DFT results

r2SCAN gives dimolybdenum carbide (Pbcn, no. 60) (+2% isotropic strain within the (001) plane) a computed band gap of 0.0 eV. When unstrained Mo2C (Pbcn) is measured, the band gap is 0 eV (a metal, no gap).
PET-OMAD-S (machine-learned potential) predicts that Cr<sub>3</sub>Ge (Pm-3n, no. 223) (+1% isotropic strain within the (001) plane) has a volume of 12 Å³/atom.
SCAN predicts that Si<sub>11</sub>Sn (C222, no. 21) (external pressure of 6 GPa) has a computed band gap of 0.0 eV.
LDA gives 2H-SnS2 (P-3m1) a volume of 22 Å³/atom.
r2SCAN gives Al<sub>2</sub>SSe (P-6m2, no. 187) a computed band gap of 1.6 eV.
PBE gives OTe<sub>2</sub>Y<sub>2</sub> (P-6m2, no. 187) (remark: without LO-TO splitting) a top optical phonon of 291 cm-1.
r²SCAN+rVV10 gives a sheet of Bi2Sb2SeTe2S3 (remark: doubtful) an electron affinity of 4.8 eV.
PBE gives Re<sub>2</sub>TaTi (P2/m, no. 10) a volume of 16 Å³/atom.
PW91 gives C<sub>2</sub>SiTa<sub>2</sub>V (I4mm, no. 107) (remark: doubtful: it includes the strain energy of another functional's geometry) an energy of formation of -0.3 eV/atom.
PBEsol predicts that MnRbSb (P4/nmm, no. 129) (+3% isotropic strain within the (001) plane) (remark: doubtful) has a hole mass (harmonic mean over directions) of 0.913 m_e and an energy relative to the unstrained cell of 7.019 meV/atom.
PBE+D3(BJ) gives sodium hydride (Fm-3m, no. 225) (+2.4% uniaxial deformation along [001], cell otherwise fixed) a mean electron mass of 0.47 m_e.
PET-MAD-S 1.6 (machine-learned potential) gives Cd<sub>3</sub>S<sub>2</sub>Te (P-3m1, no. 164) an energy of formation of -0.6 eV/atom.
MEAM (force field) gives Ni5Pd3 (I4/mmm) a shear modulus (Hill average) of 71.45 GPa, a Young's modulus (Hill average) of 190.2 GPa, an elastic constant C11 of 303.1 GPa, an elastic constant C12 of 105.1 GPa, an elastic constant C13 of 156.8 GPa and an elastic constant C33 of 240.9 GPa.
WC gives CN<sub>7</sub>Nb<sub>8</sub> (P-3m1, no. 164) (applied [1-100]–[0001] shear of +4.5%) a density of states within about 0.4 eV of the Fermi level of 0.280 states/eV per atom.
PBE+D4 gives calcium copper oxychloride (I4/mmm, no. 139) (+2.4% isotropic strain within the (001) plane) a density of states within about 0.2 eV of the Fermi level of 0.145 states/eV per atom.
HSE06 gives a 2D form of tin dioxide (using the PtO<sub>2</sub> cell parameters) an ionization energy of 9.8 eV.
PBE gives C<sub>2</sub>SnTi<sub>3</sub> MAX phase (P6<sub>3</sub>/mmc, no. 194) a density of states within about 0.4 eV of the Fermi level of 0.333 states/eV per atom.
LDA predicts that O<sub>9</sub>Pb<sub>3</sub>Ti<sub>2</sub>Zr (Pm, no. 6) has a computed band gap of 2.0 eV.
PBE predicts that O<sub>9</sub>STe<sub>2</sub> (Cmmm, no. 65) (external pressure of 16 GPa) has a lattice constant a of 6.832 Å, a lattice constant b of 11.59 Å, a lattice constant c of 3.667 Å, a density of 4.934 g/cm³, a mean distance to the nearest neighbour of 1.750 Å and a shortest distance from Te to its first shell of neighbours of 1.833 Å.
PBEsol gives anti-Ruddlesden-Popper Sr4Sb2O (I4/mmm) (+4.5% shear strain between [100] and [001]) (remark: doubtful) a mean electronic relative permittivity of 9.742 and a long-wavelength refractive index (mean over directions) of 3.121.
PBEsol predicts that Hg<sub>2</sub>SSe (Cm, no. 8) (+2.4% isotropic strain within the (010) plane) has a longest distance from S to its first shell of neighbours of 2.605 Å and a strain normal to the (010) plane of -2.635 %.
PBEsol predicts that hcp nickel (P6<sub>3</sub>/mmc, no. 194) (uniaxial [1-100] strain of -0.8%) has a computed band gap of 0.0 eV. When unstrained Ni (Fm-3m) is measured, the band gap is 0 eV (a metal, no gap).
EAM (force field) gives CoTaW<sub>2</sub> (F-43m, no. 216) (+3% isotropic strain within the (001) plane) (remark: not the ground state) an energy relative to the unstrained cell of 22.34 meV/atom and a mean in-plane stress, positive in tension of 7.696 GPa.
TPSS gives HfSe<sub>8</sub>TaZr<sub>2</sub> (C2/m, no. 12) (remark: doubtful: it includes the strain energy of another functional's geometry) an energy of formation of -1.2 eV/atom.
PBE gives C<sub>4</sub>Hf<sub>2</sub>NbTa (Cmmm, no. 65) a density of states within about 0.4 eV of the Fermi level of 0.287 states/eV per atom and an energy relative to the P2/m order of 20.80 meV/atom.
r2SCAN predicts that titanium monoxide (Pm-3m, no. 221) (remark: doubtful: it includes the strain energy of another functional's geometry) has an energy relative to the C2/m structure of 83.80 meV/atom.
GLLB-SC gives Cd<sub>4</sub>S<sub>3</sub>Se (P3m1, no. 156) (-0.5% isotropic strain within the (0001) plane) a hole mass (harmonic mean over directions) of 0.424 m_e.
WC predicts that CNTaZr (P3m1, no. 156) has a density of states within about 0.2 eV of the Fermi level of 0.714 states/eV per atom and a mean Fermi velocity of 2.966 10⁵ m/s.
rev-vdW-DF2 predicts that CsRbPdBr5F (Imm2) has a volume of 31 Å³/atom.
PET-MAD-S 1.6+D3(BJ) (machine-learned potential) gives BiSbSe2Te (R3m) a bulk modulus of 35 GPa. When BiSbSe2Te (alloy, R-3m) is measured, the bulk modulus is 46.5 GPa (high-pressure X-ray diffraction).
PBEsol predicts that SnGe (I-4m2) (+1% biaxial strain in the (110) plane, other dimensions held) has a density of states within about 0.2 eV of the Fermi level of 0.467 states/eV per atom and a mean Fermi velocity of 11.96 10⁵ m/s.
rev-vdW-DF2 predicts that C<sub>2</sub>GeSi<sub>3</sub> (P3m1, no. 156) (external pressure of 3 GPa) has a volume of 13 Å³/atom.